Simulation summary

- Ge₂S₃ (No. 166): r²SCAN+rVV10 a-axis length 3.554 Å, c lattice constant 26.36 Å, ρ 4.172 g cm⁻³, nearest-neighbor distance averaged over all atoms 2.459 Å
- AlInSrGe₂ (No. 156): r²SCAN a-axis length 4.374 Å, c lattice constant 7.553 Å, ρ 4.973 g cm⁻³, nearest-neighbor distance averaged over all atoms 2.761 Å
- ZnBeSe₂ (No. 115), +1% uniaxial strain along [001]: r²SCAN a-axis length 3.802 Å, c lattice constant 5.521 Å, ρ 4.833 g cm⁻³, nearest-neighbor distance averaged over all atoms 2.312 Å, shortest Zn–neighbor distance in the first coordination shell 2.433 Å, largest Zn–ligand distance in the first coordination shell 2.433 Å
- GaInCu₂Se₂Te₂ (No. 5), +3% biaxial strain in the (001) plane: r²SCAN a-axis length 8.631 Å, lattice parameter b 12.16 Å, c lattice constant 5.961 Å, ρ 5.574 g cm⁻³, nearest-neighbor distance averaged over all atoms 2.529 Å, shortest Se–neighbor distance in the first coordination shell 2.448 Å
- argon (No. 194), at 3 GPa: HSE06+D3 a-axis length 3.439 Å, c lattice constant 5.614 Å, ρ 2.308 g cm⁻³, nearest-neighbor distance averaged over all atoms 3.438 Å, mean distance between the argon site and the 12 closest atoms 3.438 Å [measured: Ar (fcc, Fm-3m) at ambient pressure: density 1.77 g/cm³]
- Ga₄In₂AuAgLa₂ (No. 5), -1.6% biaxial strain in the (001) plane: r²SCAN a-axis length 6.135 Å, lattice parameter b 11.16 Å, c lattice constant 6.357 Å, ρ 8.325 g cm⁻³, nearest-neighbor distance averaged over all atoms 2.699 Å, shortest Au–neighbor distance in the first coordination shell 2.471 Å
- Sn₃Ba₂O₈ (No. 12), +1.5% biaxial strain in the (001) plane: HSE06 a-axis length 12.79 Å, lattice parameter b 6.579 Å, c lattice constant 5.412 Å, ρ 5.923 g cm⁻³, nearest-neighbor distance averaged over all atoms 2.134 Å, shortest Sn–neighbor distance in the first coordination shell 2.039 Å
- NiAs-type PtSn (P63/mmc), +0.75% biaxial strain in the (0001) plane: r²SCAN a-axis length 4.167 Å, c lattice constant 5.455 Å, ρ 12.71 g cm⁻³, nearest-neighbor distance averaged over all atoms 2.746 Å, shortest Pt–neighbor distance in the first coordination shell 2.727 Å, largest Pt–ligand distance in the first coordination shell 2.765 Å [measured: unstrained PtSn (NiAs type, P63/mmc): a = 4.1, c = 5.43 Å (composition may deviate from nominal); unstrained PtSn (niggliite, nickeline group, P63/mmc): density 13.18 g/cm³]
- GaIn₅As₃PSb₂ (No. 1), +2.4% biaxial strain in the (010) plane: r²SCAN a-axis length 6.298 Å, lattice parameter b 5.999 Å, c lattice constant 9.942 Å, ρ 5.325 g cm⁻³, nearest-neighbor distance averaged over all atoms 2.607 Å, shortest Ga–neighbor distance in the first coordination shell 2.447 Å
- YBiSbInO₆ (No. 146), at 2 GPa: r²SCAN a-axis length 5.973 Å, c lattice constant 14.93 Å, ρ 6.810 g cm⁻³, nearest-neighbor distance averaged over all atoms 2.111 Å, mean distance between the yttrium site and the 6 closest atoms 2.264 Å
- indium monosulfide (No. 58), +1.6% biaxial strain in the (001) plane: r²SCAN a-axis length 4.792 Å, lattice parameter b 10.82 Å, c lattice constant 3.943 Å, ρ 4.771 g cm⁻³, nearest-neighbor distance averaged over all atoms 2.544 Å, shortest S–neighbor distance in the first coordination shell 2.544 Å [measured: InS (Pnnm): a = 4.443, b = 10.642, c = 3.94 Å (diffraction, on the paper's own axes); unstrained InS (Pnnm): density 5.18 g/cm³]
- B₃N₂P (No. 44), +1.2% biaxial strain in the (100) plane: PBEsol a-axis length 2.763 Å, lattice parameter b 8.498 Å, c lattice constant 3.987 Å, ρ 3.243 g cm⁻³, nearest-neighbor distance averaged over all atoms 1.657 Å, shortest P–neighbor distance in the first coordination shell 1.857 Å
- NbCoNiAl (F-43m), -1% uniaxial strain along [111]: r²SCAN a-axis length 5.952 Å, ρ 7.483 g cm⁻³, nearest-neighbor distance averaged over all atoms 2.552 Å, shortest Ni–neighbor distance in the first coordination shell 2.548 Å, largest Ni–ligand distance in the first coordination shell 2.587 Å, average transverse strain 0.236 %
- AlGaNa₂O₄ (No. 82): r²SCAN a-axis length 5.089 Å, c lattice constant 7.715 Å, ρ 3.436 g cm⁻³, nearest-neighbor distance averaged over all atoms 1.917 Å
- BeNa₂S₂ (No. 72): r²SCAN a-axis length 5.967 Å, lattice parameter b 11.17 Å, c lattice constant 5.499 Å, ρ 2.159 g cm⁻³, nearest-neighbor distance averaged over all atoms 2.405 Å, avg. distance from Na to its 10 NNs 3.016 Å
- B₂NAs (No. 115), -1.6% uniaxial strain along [001]: HSE06 a-axis length 2.982 Å, c lattice constant 4.199 Å, ρ 4.917 g cm⁻³, nearest-neighbor distance averaged over all atoms 1.768 Å, shortest N–neighbor distance in the first coordination shell 1.702 Å, largest N–ligand distance in the first coordination shell 1.702 Å
- Mg2CoO3 (P-3m1): HSE06 a-axis length 2.985 Å, c lattice constant 7.295 Å, ρ 4.588 g cm⁻³, nearest-neighbor distance averaged over all atoms 2.100 Å, avg. distance from Co to its 6 NNs 2.130 Å
- zinc telluride (No. 156): PBEsol a-axis length 4.289 Å, c lattice constant 35.04 Å, ρ 5.741 g cm⁻³, nearest-neighbor distance averaged over all atoms 2.625 Å [measured: ZnTe (F-43m): density 5.636 g/cm³ (300 K)]
- ZnYCsSe₃ (No. 63): r²SCAN a-axis length 4.156 Å, lattice parameter b 16.06 Å, c lattice constant 10.98 Å, ρ 4.748 g cm⁻³, nearest-neighbor distance averaged over all atoms 2.731 Å, avg. distance from Zn to its 4 NNs 2.494 Å [measured: a = 4.141, b = 15.815, c = 10.928 Å (153 K, diffraction, on the paper's own axes), density 4.864 g/cm³ (orthorhombic, 153 K, calculated from lattice parameters, X-ray)]
- FeK₂GeTe₄ (No. 121), -1% uniaxial strain along [001]: r²SCAN a-axis length 8.610 Å, c lattice constant 7.050 Å, ρ 4.557 g cm⁻³, nearest-neighbor distance averaged over all atoms 2.858 Å, shortest Ge–neighbor distance in the first coordination shell 2.647 Å, largest Ge–ligand distance in the first coordination shell 2.647 Å
- Ba2NiGe (Cm): PBEsol a-axis length 7.382 Å, lattice parameter b 4.261 Å, c lattice constant 9.048 Å, ρ 4.931 g cm⁻³, nearest-neighbor distance averaged over all atoms 2.847 Å, avg. distance from Ni to its 3 NNs 2.460 Å
- Zn2STe (R3m): r²SCAN a-axis length 4.073 Å, c lattice constant 39.97 Å, ρ 5.038 g cm⁻³, nearest-neighbor distance averaged over all atoms 2.436 Å
- Ga3AlPAs3 (Amm2), +0.75% biaxial strain in the (001) plane: HSE06 a-axis length 4.011 Å, lattice parameter b 8.020 Å, c lattice constant 11.18 Å, ρ 4.543 g cm⁻³, nearest-neighbor distance averaged over all atoms 2.423 Å, shortest Ga–neighbor distance in the first coordination shell 2.399 Å
- HfCo2Ga (Fm-3m): r²SCAN a-axis length 5.987 Å, ρ 11.33 g cm⁻³, nearest-neighbor distance averaged over all atoms 2.593 Å, shortest Co–neighbor distance in the first coordination shell 2.593 Å, largest Co–ligand distance in the first coordination shell 2.593 Å [measured: a = 6.032 Å (298 K)]